How well do first-principles methods describe C3H2N6O2 (P212121)?

Volume: calculated: r2SCAN+rVV10 10.76 Å³/atom | lab: 11.27 Å³/atom (100 K, diffraction)